Computed values

Compound; Symmetry; Case; Theory; Remark; Result; experiment
V6RhSi; Pm-3; -; HSE06; -; volume per atom 12.9 A^3/atom; -
Hf2ZrAl3; Cmmm, orthorhombic; at the lattice parameters of Hf2ZrIn3; r2SCAN; -; "nearest-neighbor distance averaged over all atoms 3.098 angstrom; ⟨dNN⟩ (Al site, 12-fold coordination) 3.123 angstrom"; -
Cd2MgZn3Se6; P1, triclinic; -; LDA; -; harmonic average of the effective mass of holes over crystal directions 0.227 mₑ; -
Cs2NaSbSe4; I-42m, tetragonal; -; vdW-DF3-opt1; -; "elastic stiffness coefficient c33 39.66 GPa; elastic stiffness coefficient c44 4.70 GPa; Poisson's ratio from the Hill-averaged bulk and shear moduli 0.321; longitudinal wave velocity of the polycrystalline aggregate 2.441 km/s; transverse sound velocity vt of the polycrystalline aggregate 1.253 km/s; Debye temperature from elastic wave velocities 129.4 K"; -
CoAl4; R-3m; -; HISS; doubtful: the run may have ended in a false, metastable or unconverged electronic or spin state; net magnetization 0.29 Bohr magnetons per atom; -
CdTlCl; P4/nmm, tetragonal; -; HSE06; -; volume per atom 31.5 A^3/atom; -
In3GaP3As; Pm; -1.5% biaxial strain in the (001) plane; HSE06; -; "length of lattice vector a 5.757 angstrom; b 4.061 angstrom; unit-cell parameter c 8.360 angstrom; D_calc 4.945 g/cm³; nearest-neighbor distance averaged over all atoms 2.462 angstrom; d_min(In–first shell) 2.522 angstrom"; -
Nb2Ru; P-3m1, trigonal; at the lattice parameters of Hf2Ru; HSE06; -; frequency of the lowest Γ-point optical mode (negative values denote imaginary frequencies) 119.3 cm^-1; -
Hf2SnSb3; P-4m2, tetragonal; -; HISS; -; volume per atom 23.4 A^3/atom; -
Cr7Ge; Pm-3, cubic; (001) in-plane biaxial strain of +0.5%; PET-OMat-S (machine-learned potential); -; frequency of the lowest Γ-point optical mode (negative values denote imaginary frequencies) 149.3 cm^-1; -
C15 HfCr2; -; -; HISS; without LO-TO splitting; top zone-centre optical mode 320 cm^-1; -
Ba2InO3F; P4/nmm; -; HSE06; -; calculated direct band gap 4.440 eV; -
CdHgSeTe; P-6m2, hexagonal; -; HSE06; -; "calculated direct band gap 0.769 eV; harmonic average of the effective mass of holes over crystal directions 0.262 mₑ"; -
ordered GaP0.2As0.8; I-4m2, tetragonal; -; r2SCAN+D3(BJ); -; volume per atom 21.9 A^3/atom; -
Hf3MoN4; I4/mmm, tetragonal; -; r2SCAN; -; mean density of states in a window of roughly ±0.2 eV centred on EF 0.495 states/eV per atom; -
NaBiF6; P312, trigonal; -; r2SCAN; -; calculated direct band gap 3.895 eV; -
LaY3Sb2Se2; Pm, monoclinic; -; r2SCAN; -; "mean density of states in a window of roughly ±0.4 eV centred on EF 0.395 states/eV per atom; frequency of the highest optical mode at Γ in the computed cell 184.2 cm^-1; excess enthalpy over a mechanical mixture of R-3m La2SbSe and R-3m Y2SbSe 9.897 meV atom⁻¹"; -
In4GaP4Bi; Imm2, orthorhombic; -; r2SCAN; -; frequency of the lowest Γ-point optical mode (negative values denote imaginary frequencies) 22.66 cm^-1; -
LaAuMn2; R3m, rhombohedral; -; r2SCAN; not the ground state; "D_calc 7.881 g/cm³; nearest-neighbor distance averaged over all atoms 2.801 angstrom; length of lattice vector a 4.559 angstrom; unit-cell parameter c 15.65 angstrom; mean first-shell distance ⟨R⟩ for the Mn site 2.926 angstrom"; -
Al4NP2Sb; P3m1, trigonal; at the lattice parameters of Ga4NP2Sb; LDA; -; mean density of states in a window of roughly ±0.2 eV centred on EF 0.105 states/eV per atom; -
Cu3Au-type MnPt3; -; (111) in-plane biaxial strain of +2%; HSE12s; -; volume per atom 15.5 A^3/atom; unstrained MnPt3 (Pm-3m): volume 14.80 Å³/atom (diffraction)
BaNaMg2In2; P-3m1; -; PBEsol; -; resistivity ρ at 300 K 56.4 μΩ-cm; -
ZrPb3O8; C222; -; r2SCAN; -; frequency of the highest optical mode at Γ in the computed cell 695.7 cm^-1; -
InSbGeTe4; R3m, rhombohedral; -; r2SCAN+rVV10; -; formation energy from the elements -0.19 eV atom⁻¹; -
NbIr; P2/m, monoclinic; -; LDA; -; volume per atom 15.4 A^3/atom; NbIr (P4/mmm): volume 15.67 Å³/atom (diffraction)
NbPt6Ga; P4/mmm, tetragonal; -; WC; doubtful: it includes the strain energy of another functional's geometry; formation energy from the elements -0.59 eV atom⁻¹; -
HfTiNbIn; P4mm; -; PBEsol; -; "mean density of states in a window of roughly ±0.2 eV centred on EF 0.944 states/eV per atom; average band velocity magnitude at EF 3.372 10⁵ m/s; VRH shear modulus G 49.42 GPa; VRH Young's modulus 130.2 GPa; elastic stiffness coefficient c11 165.4 GPa; elastic stiffness coefficient c12 107.8 GPa"; -
NbAuAl; P63/mmc; -; MACE-MPA-0 (machine-learned potential); -; frequency of the lowest Γ-point optical mode (negative values denote imaginary frequencies) 82.21 cm^-1; -
YPt3B; P4mm; -; PET-OMAD-S (machine-learned potential); -; "elastic stiffness coefficient c44 49.03 GPa; Poisson's ratio from the Hill-averaged bulk and shear moduli 0.359; longitudinal wave velocity of the polycrystalline aggregate 4.274 km/s; transverse sound velocity vt of the polycrystalline aggregate 2.003 km/s; Debye temperature from elastic wave velocities 269.4 K"; -
Cu2MnGeS2Te2; Fmm2, orthorhombic; -; HISS; -; volume per atom 23.3 A^3/atom; -
TiSi2-type RuAl2; -; -; MACE-MPA-0 (machine-learned potential); -; volume per atom 13.8 A^3/atom; -
YZn3Ni2; Cmmm, orthorhombic; -; PET-OMat-S (machine-learned potential); -; "VRH shear modulus G 52.09 GPa; VRH Young's modulus 134.2 GPa; Poisson's ratio from the Hill-averaged bulk and shear moduli 0.288; longitudinal wave velocity of the polycrystalline aggregate 4.928 km/s; transverse sound velocity vt of the polycrystalline aggregate 2.690 km/s; Debye temperature from elastic wave velocities 358.4 K"; -